First-principles data

| crystal | space group | system | method | average volume per atom [Å3/atom] | experiment |
|---|---|---|---|---|---|
| Pb2 Sb1 | P-3m1 | no spin | r2SCAN+rVV10 | 31.9 | - |
| GeS5 | P1 | - | r2SCAN+rVV10 | 25.8 | - |
| Au2S (digold sulfide) | P4/nmm | no spin | r2SCAN+rVV10 | 22.5 | Au2S (Pn-3m): volume 21.09 Å³/atom (diffraction) |
| Fe3 Ni1 | Pm-3n | - | r²SCAN | 11.7 | - |